DFT-PBEsol predicts that Pb4S3Se (space group R-3m) has a cell volume per atom of 26.3 Å3/atom. GFN1-xTB (tight binding) gives CoNiSi₄ (space group R-3m) a cell volume per atom of 14.2 Å3/atom. HSE03 gives a sheet of CrCl3 a total magnetic moment per atom of 0.00 μB per atom. MACE-MPA-0 (machine-learned potential) gives SmNiFeSn2 (space group I-4m2) a cell volume per atom of 20.6 Å3/atom. DFT-PBEsol gives WMo₂Si₆ (space group C222) (+3% biaxial strain in the (010) plane) a cell volume per atom of 13.9 Å3/atom. DFT-PBEsol predicts that KNaFeF₄ (space group Fmm2) has a total magnetic moment per atom of 0.00 μB per atom. DFT-PBEsol predicts that Cd2MnSeTe2 (space group Imm2) (remark: doubtful: the gap is so narrow that the bands may be inverted) has an average electron effective mass of 0.04 m0. DFT-HSE06 predicts that a 2D sheet of GeSSe (+2.4% uniaxial strain in its plane, at right angles to a shortest lattice vector, other dimensions held) (remark: doubtful) has an ionization potential of 6.26 eV. DFT-PBE gives Au3PdCu4Sn4 (space group Amm2) (-2.25% uniaxial strain along [100], other dimensions held) a N(E) within ~0.4 eV of E_F of 0.312 states/eV per atom and an axial stress under uniaxial loading (tensile positive) of -3.977 GPa. HSEsol predicts that SiGe (space group P3m1) has a theoretical energy band gap of 0.94 eV. In the lab, Si0.5Ge0.5 (alloy, amorphous) shows an optical gap of 1.43 eV (film, hydrogenated a-Si,Ge:H, about 50 at.% Ge, magnetron sputtered, Tauc plot). DFT-PBEsol predicts that ScInO3 (space group C2/m) has an average electron effective mass of 0.41 m0. r²SCAN+D3(BJ) gives YCl (space group F-43m) a theoretical density of 3.501 g/cm3, a mean NN distance of 2.676 angstrom, an a-axis lattice constant of 6.179 angstrom and a smallest separation between any yttrium atom and another atom of 2.676 angstrom. DFT-PBEsol predicts that pyrite-type CdSe₂ (+2% biaxial strain in the (001) plane) has an average electron effective mass of 0.39 m0. DFT-PBE predicts that K₄ZnBiAs (space group R3m) (+0.5% biaxial strain in the (10-10) plane) has a theoretical energy band gap of 0.48 eV. SevenNet-l3i5 (machine-learned potential) predicts that Sr2ZrHfO6 (space group Pmm2) has a lowest optical-branch frequency at the BZ center (negative for an imaginary mode) of 45.71 cm⁻¹. DFT-PBEsol gives cubic CoPb₂TeO₆ (remark: not the ground state) a heat of formation of -1.08 eV/atom. PBE+D3(BJ) gives AgSe (space group F-43m) a cell volume per atom of 25.6 Å3/atom. DFT-PBEsol gives Ba2HgFeS4 (space group P4/mmm) (-0.5% biaxial strain in the (110) plane) a cell volume per atom of 27.1 Å3/atom. EDIP (force field) predicts that 4H-SiC (+2.4% biaxial strain in the (0001) plane) has a cell volume per atom of 10.7 Å3/atom. In the lab, unstrained SiC (R3m) shows a volume of 10.35 Å³/atom (diffraction). DFT-PBEsol gives GaAlO₃ (space group R3) a directional harmonic mean hole mass ⟨1/m_h*⟩⁻¹ of 1.678 m0. PET-OMat-S (machine-learned potential) predicts that Ca₂Hg₃Ge (space group R-3m) has a bulk modulus B of 49 GPa. DFT-PBE gives WVO₄ (space group Cmmm) a heat of formation of -2.15 eV/atom. rigid-ion Morse (force field) predicts that cubic BaTiO₃ (space group Pm-3m) (-1% biaxial strain in the (001) plane) (remark: without LO-TO splitting) has an ω_max(Γ) of 655 cm⁻¹. In the lab, unstrained BaTiO3 (P4mm) shows a highest zone-centre phonon of 515 cm⁻¹ (single crystal, Raman). DFT-PBEsol gives Sr3Ru2O5Br2 (space group I4/mmm) a cell volume per atom of 16.7 Å3/atom. DFT-PBE predicts that TaCo2 (space group Fd-3m) has a N(E) within ~0.2 eV of E_F of 1.422 states/eV per atom, a near-E_F spin polarization of -13.42 % and a max. atomic spin moment m_s of 0.247 μB. HSEsol gives MgZnO2 (space group C2/m) a theoretical energy band gap of 4.36 eV. In the lab, Mg0.5Zn0.5O (alloy) shows a band gap of 4.5 eV (film). GFN1-xTB (tight binding) gives fluorite-type CoSi₂ a cell volume per atom of 13.7 Å3/atom. As measured, it has a volume of 12.87 Å³/atom (diffraction). DFT-PBE predicts that a 2D sheet of VCrCl₆ (-0.5% uniaxial strain in its plane, at right angles to a shortest lattice vector) has a max. atomic spin moment m_s of 3.016 μB. MACE-MPA-0 (machine-learned potential) predicts that Zr₂Nb₃CN₄ (space group Immm) has a cell volume per atom of 11.6 Å3/atom. DFT-PBEsol predicts that Mg₃CuZn₂O₆ (space group P3m1) has a cell volume per atom of 11.7 Å3/atom. DFT-PBEsol gives MgCdSnGeO6 (space group R3) a directional harmonic mean hole mass ⟨1/m_h*⟩⁻¹ of 1.946 m0. SevenNet-l3i5+D3(BJ) (machine-learned potential) gives KNaHI (space group P4mm) a bulk modulus B of 13 GPa.